Simulation summary

Q: What does MACE-MPA-0 (machine-learned potential) give for HfZr2Cr in Pmmm (-2% biaxial strain in the (010) plane)?
A: The mean atomic volume is 20 Å^3/atom.

Task: estimate the PET-OMAD-S (machine-learned potential) result for VHfTaC3 in P-3m1, #164 (P-3m1 order with 33% unlike pairs).
Answer: mean atomic volume 11 Å^3/atom

Task: estimate the PBEsol result for HgMnSSe in R3m.
Answer: mean atomic volume 20 Å^3/atom

Task: estimate the SCAN result for LaSnAlTiO6 in F-43m, #216 (-1% uniaxial strain along [111]).
Answer: mean atomic volume 11 Å^3/atom

Experimentally, Al (Fm-3m) has a volume of 16.60 Å³/atom (diffraction).
Q: What does PBE give for Al in Fm-3m?
A: The mean atomic volume is 17 Å^3/atom.

Q: What does PET-OMAD-S (machine-learned potential) give for WSe3 in P6/mmm, #191?
A: The mean atomic volume is 31 Å^3/atom.

Task: estimate the PET-OMat-S (machine-learned potential) result for HfTa in Cmmm, #65.
Answer: mean atomic volume 20 Å^3/atom

Task: estimate the LDA result for MoPt in P-6m2, #187 (at 8 GPa).
Answer: mean atomic volume 14 Å^3/atom

Task: estimate the PBE result for Na2TaSbO6 in R-3, #148.
Answer: mean atomic volume 12 Å^3/atom

Task: estimate the PET-MAD-S 1.6 (machine-learned potential) result for PbSiGe2 in R3m.
Answer: mean atomic volume 26 Å^3/atom

In the lab, unstrained ScAlO3 (Pnma) shows a volume of 9.30 Å³/atom (diffraction).
Task: estimate the rigid-ion Morse (force field) result for ScAlO3 in Cm, #8 (-0.75% biaxial strain in the (100) plane).
Answer: mean atomic volume 11 Å^3/atom

Q: What does rev-vdW-DF2 give for Mn4SeTe3 in P4mm, #99 (+1% biaxial strain in the (001) plane)?
A: The mean atomic volume is 25 Å^3/atom.

Task: estimate the PBEsol result for Fe9CoPd2 in P4/mmm, #123.
Answer: mean atomic volume 12 Å^3/atom

Task: estimate the PET-OMAD-S (machine-learned potential) result for IrNiSi2 in Pmn2_1, #31 (+1.5% biaxial strain in the (001) plane).
Answer: mean atomic volume 13 Å^3/atom

Q: What does PBE+D3(BJ) give for TiPtSe4 in P-3m1, #164?
A: The mean atomic volume is 21 Å^3/atom.

Q: What does PBE give for Sr3Ti2HfO9 in P4/mmm, #123 (+2.25% biaxial strain in the (001) plane)?
A: The mean atomic volume is 13 Å^3/atom.

Task: estimate the EAM (force field) result for CoNi3 in R-3m.
Answer: mean atomic volume 11 Å^3/atom

Q: What does vdW-DF-cx give for AuCu3Sn4 in P2/m, #10 (-1.5% uniaxial strain along [100])?
A: The mean atomic volume is 20 Å^3/atom.

Q: What does MACE-MPA-0 (machine-learned potential) give for KNbSe3 in R3m, #160?
A: The mean atomic volume is 28 Å^3/atom.

Task: estimate the PET-OMAD-S (machine-learned potential) result for antifluorite Mg2Ge (at 1 GPa).
Answer: mean atomic volume 21 Å^3/atom

Q: What does PBEsol give for Al2Te3 in R-3c, #167?
A: The mean atomic volume is 26 Å^3/atom.

Q: What does revPBE+D3(BJ) give for La2SnN2S2 in P-6m2, #187 (at 1 GPa)?
A: The mean atomic volume is 20 Å^3/atom.

Task: estimate the PET-OMat-S (machine-learned potential) result for cubic double perovskite Ba2BiTaO6 (-1% uniaxial strain along [001]).
Answer: mean atomic volume 16 Å^3/atom

As measured, unstrained ZrCl4 (P2/c) has a volume of 27.82 Å³/atom (diffraction).
Q: What does PET-MAD-S 1.6+D3(BJ) (machine-learned potential) give for ZrCl4 in P2/c, #13 (-2.4% uniaxial strain along [100])?
A: The mean atomic volume is 27 Å^3/atom.